Calculated properties

1. TaHfC2 [P4/mmm]: revPBE near-Fermi-level density of states (DOS, window half-width ≈ 0.2 eV) 0.271 states/eV per atom, average electron speed at the Fermi level 7.931 10⁵ m/s
2. delta′-niobium nitride [P63/mmc]: r²SCAN near-Fermi-level density of states (DOS, window half-width ≈ 0.2 eV) 0.175 states/eV per atom, average electron speed at the Fermi level 4.565 10⁵ m/s, isotropic shear modulus μ (Hill approximation) 211.9 GPa, VRH Young's modulus 524.6 GPa, C11 615.7 GPa, C12 224.9 GPa [expt.: NbN (hexagonal epsilon-NbN, P63/mmc): shear modulus = 200.5 GPa (ceramic, 300 K, ultrasonic interferometry); NbN (hexagonal): Young's modulus = 480 GPa]
3. Al2Cu [P-3m1]: WC near-Fermi-level density of states (DOS, window half-width ≈ 0.2 eV) 0.267 states/eV per atom, average electron speed at the Fermi level 9.453 10⁵ m/s
4. B1 yttrium monoselenide, ε_biax = -2% in the (001) plane: GGA-PBEsol near-Fermi-level density of states (DOS, window half-width ≈ 0.2 eV) 0.463 states/eV per atom, average electron speed at the Fermi level 8.774 10⁵ m/s, orientationally averaged unscreened plasma frequency 6.732 eV, intraband plasma frequency ωp (E ∥ ab) 6.794 eV, free-carrier plasma energy in the c direction 6.608 eV, direction-averaged resistivity scaling figure of merit (ρ0λ) 10.16 10⁻¹⁶ Ω m²